DFT results

AlBNP (P3m1) (-1% biaxial strain in the (0001) plane) was studied in HSE06@PBE, where its computed minimum direct band gap equals 2.192 eV.
Within PBE, YSc2AlN4 (Cmme) (remark: doubtful) is found to have a conduction-band effective mass of 0.24 mₑ.
Within PBEsol, γ-TaNO (-0.8% uniaxial strain along [100]) is found to have a conduction-band effective mass of 1.10 mₑ.
PdNi3Si4 (Pm) was studied in LDA, where its d_min(Si–first shell) equals 2.218 angstrom and its distance from silicon to the furthest atom in its first coordination sphere equals 2.748 angstrom.
Sn3GeO8 (Immm) (+0.5% biaxial strain in the (100) plane) was studied in rigid-ion Morse (force field), where its atomic volume equals 11.4 Å3/atom.
Within PBEsol, Sc2TaNbO8 (I-4) (-1% biaxial strain in the (001) plane) is found to have a directionally averaged hole effective mass (harmonic mean) of 1.582 mₑ, a ΔE vs. the undeformed cell of 3.109 meV/atom and a mean biaxial stress (tension positive) of -4.730 GPa.
Within PBE+D3(BJ)+SOC, CuSe (P4/nmm) (-0.75% uniaxial strain along [100]) is found to have a density of states within about 0.2 eV of the Fermi energy of 0.677 states/eV per atom and an average band velocity magnitude at EF of 4.651 10⁵ m/s.
ZrTi2Nb2N5 (R3m) (-3.6% uniaxial strain along [0001]) was studied in r²SCAN (remark: doubtful: the k-mesh, or the interpolation on it, may be too coarse), where its density of states within about 0.2 eV of the Fermi energy equals 0.414 states/eV per atom.
Within PET-OMat-S (machine-learned potential), Mn3Pd3AsP2 (P-62m) (remark: without LO-TO splitting) is found to have a highest optical phonon frequency at Γ of 322 cm-1.
Within PBE, Al2GaP2As (P3m1) (+1% uniaxial strain along [11-20]) is found to have a computed electronic band gap of 1.18 eV.
Experimentally, Fe3Al (D03, Fm-3m) at ambient pressure has an ordered moment of 1.46 μB (for Fe, Fe1 site). Within PBEsol, Fe3Al (Fm-3m) (at 10 GPa) is found to have an average band velocity magnitude at EF of 2.149 10⁵ m/s and a largest local magnetic moment (spin contribution) of 2.194 μB.
CoAg2Al2 (R-3m) (no spin) was studied in PBE, where its unit cell dimension a equals 2.864 angstrom, its unit-cell parameter c equals 32.16 angstrom, its ρ equals 7.166 g/cc and its average nearest-neighbor distance ⟨dNN⟩ equals 2.603 angstrom.
In experiments on TiO2 (P42/mnm), the formation enthalpy is -943.9 kJ/mol, or -3.261 eV/atom (298 K, CODATA review of thermochemical data). rutile TiO2 was studied in PBEsol (remark: doubtful: it includes the strain energy of another functional's geometry), where its enthalpy of formation equals -3.08 eV/atom.
Zr2Nb3CN4 (Immm) was studied in MACE-MPA-0 (machine-learned potential), where its atomic volume equals 11.6 Å3/atom.
In the lab, C (diamond, Fd-3m) at ambient pressure shows a static permittivity of 5.67 (polycrystal, 298 K, CVD, at 145 GHz). diamond (C) (at 1.5 GPa) was studied in PBEsol, where its total (electronic + ionic) dielectric constant equals 5.9.
InGaAsSb (Pmm2) (-1.5% biaxial strain in the (001) plane) was studied in PBEsol, where its lowest Γ-point phonon frequency excluding acoustic modes (imaginary reported as negative) equals 42.39 cm-1.
Within PBEsol, BaPb2Sn3O9 (P4/mmm) is found to have an atomic volume of 13.7 Å3/atom.
InGa2Al3N6 (Cm) was studied in r²SCAN, where its computed minimum direct band gap equals 2.426 eV.
Within PBE, VFeNiSi (I-4m2) (at 4 GPa) is found to have a magnetization M of 0.00 μB per atom.
Hf2TiN3 (I4/mmm) was studied in PBEsol, where its ρ equals 11.43 g/cc, its average nearest-neighbor distance ⟨dNN⟩ equals 2.168 angstrom, its unit cell dimension a equals 3.127 angstrom, its unit-cell parameter c equals 13.28 angstrom and its avg. NN distance at the Ti site (6 neighbors) equals 2.211 angstrom.
Zn4Te3S (Cm) was studied in Stillinger-Weber (force field), where its atomic volume equals 26.1 Å3/atom.
Within r²SCANh, Li2VO3 (Cc) (spins alternating (001) planes) is found to have a magnetization M of 0.00 μB per atom.
Pb5Sn2S5Se2 (R3m) (+3% biaxial strain in the (10-10) plane, other dimensions held) was studied in PBE, where its directionally averaged hole effective mass (harmonic mean) equals 0.216 mₑ, its ΔE vs. the undeformed cell equals 12.20 meV/atom and its mean biaxial stress (tension positive) equals 2.153 GPa.
Ce2HfO6 (Immm) (+1% uniaxial strain along [100]) was studied in PBEsol (remark: doubtful), where its conduction-band effective mass equals 4.87 mₑ.
Within r²SCAN, RuIrO4 (Cmmm) (-0.75% biaxial strain in the (100) plane) is found to have an atomic volume of 10.5 Å3/atom.
Experiment gives SrTiO3 (I4/mcm) a band gap of 3.2 eV (single crystal, 4.2 K, spectroscopic ellipsometry). tetragonal SrTiO3 (I4/mcm) was studied in PBE0, where its computed electronic band gap equals 4.06 eV.
Experiment gives unstrained Sb2SeTe2 (R-3m) a band gap of 0.34 eV (296 K, optical transmission). Within r²SCAN+D3(BJ), tetradymite-type Sb2SeTe2 (R-3m) (+2.25% uniaxial strain along [11-20], other dimensions held) is found to have a computed electronic band gap of 0.00 eV.
Ba3HfTi2O9 (P4mm) (-3.6% biaxial strain in the (001) plane) was studied in SevenNet-l3i5+D3(BJ) (machine-learned potential) (remark: doubtful), where its ΔE vs. the undeformed cell equals 30.71 meV/atom and its mean biaxial stress (tension positive) equals -8.901 GPa.
Within MACE-MPA-0 (machine-learned potential), LaPdInO4 (I4mm) (at 4 GPa) is found to have an atomic volume of 13.3 Å3/atom.
Experimentally, unstrained MnO2 (P42/mnm) has a volume of 9.24 Å³/atom (diffraction). beta-MnO2 (P42/mnm) (-1% biaxial strain in the (001) plane) was studied in PBEsol, where its atomic volume equals 8.9 Å3/atom.
β1-K2ThF6 was studied in r²SCAN, where its shear modulus (VRH average) equals 21.96 GPa, its Hill-averaged Young's modulus equals 57.44 GPa, its single-crystal elastic constant C11 equals 73.56 GPa, its single-crystal elastic constant C12 equals 37.61 GPa and its single-crystal elastic constant C13 equals 24.76 GPa.
Within r²SCAN, YHg (Pm-3m) is found to have a density of states within about 0.2 eV of the Fermi energy of 0.762 states/eV per atom and an average band velocity magnitude at EF of 4.837 10⁵ m/s.